* CuCdBa₂ [R3m, No. 160]: MACE-MPA-0 (machine-learned potential) (remark: without LO-TO splitting) highest phonon wavenumber at q = 0 (without LO–TO splitting) 113 cm^-1
* Sc₄S₃O₃ [C2, No. 5], at the lattice parameters of Ti₄S₃O₃: DFT (PBEsol) (remark: without LO-TO splitting) highest phonon wavenumber at q = 0 (without LO–TO splitting) 729 cm^-1
* ordered Mg₀.₅Zn₀.₅S [I4̄2d, No. 122]: DFT (r2SCAN) (remark: without LO-TO splitting) highest phonon wavenumber at q = 0 (without LO–TO splitting) 356 cm^-1
* Zr₂Mg₃ [R3̄m, No. 166], +3% biaxial strain parallel to (0001): DFT (r2SCAN) (remark: without LO-TO splitting) highest phonon wavenumber at q = 0 (without LO–TO splitting) 246 cm^-1
* AlCsSe₃ [Cc, No. 9]: DFT (PBEsol) (remark: without LO-TO splitting) highest phonon wavenumber at q = 0 (without LO–TO splitting) 396 cm^-1
* spinel MgV2O4 [Fd-3m]: DFT (r2SCAN) (remark: not the ground state; doubtful: the result may have an error that comes from the set-up or the analysis; without LO-TO splitting) highest phonon wavenumber at q = 0 (without LO–TO splitting) 685 cm^-1
* Mo₃Nb₂Ti [Cmmm, No. 65]: PET-OMat-S (machine-learned potential) (remark: without LO-TO splitting) highest phonon wavenumber at q = 0 (without LO–TO splitting) 225 cm^-1
* rhombohedral graphite (carbon), pressure: 1.5 GPa: GFN1-xTB (tight binding) (remark: doubtful: the k-mesh, or the interpolation on it, may be too coarse; without LO-TO splitting) highest phonon wavenumber at q = 0 (without LO–TO splitting) 1505 cm^-1 [experiment: C (diamond, Fd-3m) at ambient pressure: highest zone-centre phonon 1332 cm⁻¹ (single crystal, Raman)]
* Nb₃TaAsN₃ [Pmm2, No. 25]: PET-OMat-S (machine-learned potential) (remark: without LO-TO splitting) highest phonon wavenumber at q = 0 (without LO–TO splitting) 548 cm^-1
* SnCu₄Ag [F4̄3m, No. 216]: DFT (r2SCAN) (remark: without LO-TO splitting) highest phonon wavenumber at q = 0 (without LO–TO splitting) 309 cm^-1
* Al2CN2O2 [P63/mmc]: SevenNet-l3i5 (machine-learned potential) (remark: without LO-TO splitting) highest phonon wavenumber at q = 0 (without LO–TO splitting) 2390 cm^-1
* Sn2GeSiO8 [Cmmm]: DFT (r2SCAN) (remark: without LO-TO splitting) highest phonon wavenumber at q = 0 (without LO–TO splitting) 834 cm^-1
* Bi₂SrO₄ [C2/m, No. 12], +0.75% biaxial strain parallel to (100): rVV10 (remark: without LO-TO splitting) highest phonon wavenumber at q = 0 (without LO–TO splitting) 629 cm^-1
* Zr3N2 [R-3m], -2.4% uniaxial strain along [1-100]: DFT (r2SCAN) (remark: without LO-TO splitting) highest phonon wavenumber at q = 0 (without LO–TO splitting) 502 cm^-1
* Al₅Ga₂P₄As₃ [R3m, No. 160]: PET-OMat-S (machine-learned potential) (remark: without LO-TO splitting) highest phonon wavenumber at q = 0 (without LO–TO splitting) 445 cm^-1
* Al₃CuRu₂ [P4/mmm, No. 123]: HSE12 (remark: without LO-TO splitting) highest phonon wavenumber at q = 0 (without LO–TO splitting) 422 cm^-1
* TaPb2CGe2 [I-4m2]: SevenNet-0 (machine-learned potential) (remark: without LO-TO splitting) highest phonon wavenumber at q = 0 (without LO–TO splitting) 454 cm^-1
* rock-salt scandium monosulphide: optB86b-vdW (remark: without LO-TO splitting) highest phonon wavenumber at q = 0 (without LO–TO splitting) 320 cm^-1
* alpha-elemental tin [Fd3̄m, No. 227], -0.5% biaxial strain parallel to (110): DFT (r2SCAN) (remark: without LO-TO splitting) highest phonon wavenumber at q = 0 (without LO–TO splitting) 191 cm^-1 [experiment: Sn (diamond cubic (alpha-Sn), Fd-3m): highest zone-centre phonon 198 cm⁻¹ (film, 300 K, Raman spectroscopy)]
* YRu2Ga2C [P4/mmm], on the lattice of YFe2Ga2C: PET-OMat-S (machine-learned potential) (remark: without LO-TO splitting) highest phonon wavenumber at q = 0 (without LO–TO splitting) 742 cm^-1
* Zn₂MgSrF₈ [Cmmm, No. 65], +2.4% biaxial strain parallel to (001): DFT (r2SCAN) (remark: without LO-TO splitting) highest phonon wavenumber at q = 0 (without LO–TO splitting) 481 cm^-1
* Y2Sc2Se3S [Pm], -2% biaxial strain in the (001) plane: DFT (PBEsol) (remark: without LO-TO splitting) highest phonon wavenumber at q = 0 (without LO–TO splitting) 340 cm^-1
* Pb4ZnS4Te [Imm2]: PET-MAD-S 1.6 (machine-learned potential) (remark: without LO-TO splitting) highest phonon wavenumber at q = 0 (without LO–TO splitting) 268 cm^-1
* ordered Hg₀.₇₅Zn₀.₂₅Se [R3m, No. 160], -1% biaxial strain parallel to (112̄0): MACE-MPA-0 (machine-learned potential) (remark: without LO-TO splitting) highest phonon wavenumber at q = 0 (without LO–TO splitting) 199 cm^-1